First-principles data

We ran r2SCAN+D3(BJ) on cubic perovskite caesium cadmium chloride ((001) in-plane biaxial strain of -3%) and found that its total energy per atom referenced to zero strain is 14.91 meV/atom and its average of the two in-plane principal stresses (tension taken as positive) is -2.773 GPa.
We ran DFT-PBEsol on tetragonal Ba2TiSnO6 (space group P4/mmm) (+1.2% uniaxial strain parallel to [001]) and found that its calculated band-gap energy is 2.38 eV.
We ran PET-OMAD-S (machine-learned potential) on hexagonal NbW2CN2 (space group P-6m2) ((0001) in-plane biaxial strain of -0.8%) and found that its total energy per atom referenced to zero strain is 2.764 meV/atom and its average of the two in-plane principal stresses (tension taken as positive) is -5.409 GPa.
We ran MACE-MPA-0 (machine-learned potential) on YAlN2 (space group P-6m2) and found that its lowest zone-center optical phonon frequency (negative if imaginary) is -382.8 cm^-1.
When Pb2ZrSnO6 (space group Fm-3m) (at 7.5 GPa) is calculated with revPBE, the calculated band-gap energy is 2.63 eV.
We ran DFT-PBE on rhombohedral Pb2ZrNbO6 (space group R3m) and found that its volume is 14.3 Å³/atom.
We ran DFT-PBEsol on monoclinic ordered YSc0.5In0.5N2 (space group C2/m) (+2.4% strain along [001], no Poisson relaxation) (remark: without LO-TO splitting) and found that its highest Γ-point phonon frequency is 553 cm^-1.
When orthorhombic GeSiCSn (space group Pmm2) is calculated with rSCAN (remark: doubtful: it includes the strain energy of another functional's geometry), the formation energy per atom is 0.45 eV atom⁻¹.
We ran DFT-r2SCAN on monoclinic silver metasilicate (space group P2_1/m) (constrained to the Ag2CO3 lattice) and found that its calculated band-gap energy is 0.33 eV.
We ran DFT-PBEsol on Be2Zn2STe3 (space group Cm) (+3% biaxial strain in the (001) plane) and found that its lattice parameter a is 13.50 Å, its b-axis lattice constant is 4.133 Å, its unit cell dimension c is 6.843 Å, its density is 4.995 g/cm^3, its average distance from each atom to its closest neighbor is 2.359 Å and its shortest Be–X distance (X in the first shell) is 2.145 Å.
When hexagonal Li3Sb (space group P63/mmc) (at 4.5 GPa) is calculated with DFT-PBEsol, the dilatation ΔV/V is -11.35 %.
We ran DFT-PBE on trigonal Co2PdPtNi2 (space group P3m1) and found that its DOS near E_F (about ±0.2 eV) is 1.177 states/eV per atom, its spin polarization near E_F is -72.43 % and its maximum local spin moment is 1.819 μB.
When CoCuAl4 (space group R-3m) is calculated with PET-OMat-S (machine-learned potential), the formation energy per atom is -0.26 eV atom⁻¹.
We ran DFT-PBEsol on orthorhombic MnCoPdNi (space group Pmmm) and found that its longest Co–X distance (X = first-shell neighbor) is 2.578 Å.
We ran DFT (LDA) on rhombohedral MnZnO3 (space group R32) (biaxially strained by +3% in the (0001) plane, cell otherwise fixed) (remark: doubtful) and found that its conduction-band effective mass is 3.16 m_0.
When rhombohedral InGaMgO4 (space group R3m) (biaxially strained by +3% in the (0001) plane, cell otherwise fixed) is calculated with DFT-PBEsol, the average distance from each atom to its closest neighbor is 2.018 Å, the shortest In–X distance (X in the first shell) is 2.235 Å and the longest In–X distance (X = first-shell neighbor) is 2.259 Å.
When trigonal HfSiC2 (space group P3m1) is calculated with DFT-PBEsol, the formation energy per atom is -0.10 eV atom⁻¹.
We ran DFT-PBEsol on tetragonal PbSnTe2 (space group P4/mmm) (+1.5% strain along [100], no Poisson relaxation) (remark: without LO-TO splitting) and found that its highest Γ-point phonon frequency is 86 cm^-1. Experiment gives unstrained Pb0.5Sn0.5Te (alloy, cubic rocksalt, Fm-3m) a highest zone-centre phonon of 29.04 cm⁻¹ (5 K, inelastic neutron scattering).
We ran DFT-PBE on CeNO4 (space group I41/amd) and found that its density is 4.938 g/cm^3, its average distance from each atom to its closest neighbor is 1.568 Å, its lattice parameter a is 7.004 Å, its unit cell dimension c is 5.981 Å and its average distance from the Ce site to its 8 nearest neighbors is 2.448 Å.
When trigonal ordered CdS0.5Se0.5 (space group P3m1) is calculated with DFT-PBEsol (remark: doubtful), the formation energy per atom is -0.58 eV atom⁻¹.
When tetragonal SrCaGaTaO6 (space group I-4) ((001) in-plane biaxial strain of +2.4%) is calculated with DFT-r2SCAN, the conduction-band effective mass is 1.81 m_0.
We ran GFN1-xTB (tight binding) on rhombohedral ordered Sn0.5Ge0.25Si0.25 (space group R3m) (+2.4% uniaxial strain parallel to [11-20]) and found that its volume is 27.7 Å³/atom.
We ran DFT-PBE on rhombohedral CuMo3 (space group R-3m) (constrained to the CuAl3 lattice) (remark: doubtful) and found that its DOS near E_F (about ±0.2 eV) is 1.229 states/eV per atom and its Fermi velocity averaged over the Fermi surface is 2.985 10⁵ m/s.
When monoclinic BaPI (space group Cc) ((010) in-plane biaxial strain of +2.4%) is calculated with PET-OMat-S (machine-learned potential), the total energy per atom referenced to zero strain is 5.289 meV/atom and the average of the two in-plane principal stresses (tension taken as positive) is 0.946 GPa.